[r2SCAN] Ba3SrSn2O8 (Amm2) (remark: doubtful): hole mass (harmonic mean over directions) = 1.506 m_e
[PBE] CuAl (R-3m), +0.8% (10-10) biaxial strain: volume = 13.9 Å³/atom; vs measured: unstrained CuAl (C2/m): volume 14.03 Å³/atom (diffraction)
[PBEsol] BaFCl (P4/nmm), -0.5% (100) biaxial strain: mean electron mass = 0.54 m_e
[PBE] VGe2Sb (R3m): density of states within about 0.2 eV of the Fermi level = 0.862 states/eV per atom, mean Fermi velocity = 2.386 10⁵ m/s
[PBEsol] Hf3Sr2BaO9 (P4/mmm): mean electron mass = 0.46 m_e
[PBEsol+U] calcium titanate (Pm-3m), in the PbTiO3 lattice (remark: doubtful): hole mass (harmonic mean over directions) = 1.176 m_e
[r2SCAN] Zr2N2S (P63/mmc), +3% uniaxial strain along [1-100] (remark: without LO-TO splitting): top optical phonon = 654 cm-1
[PBEsol] AgAuPd2 (C2/m), at 10 GPa: density of states at the Fermi level = 0.549 states/eV per atom, mean Fermi velocity = 5.537 10⁵ m/s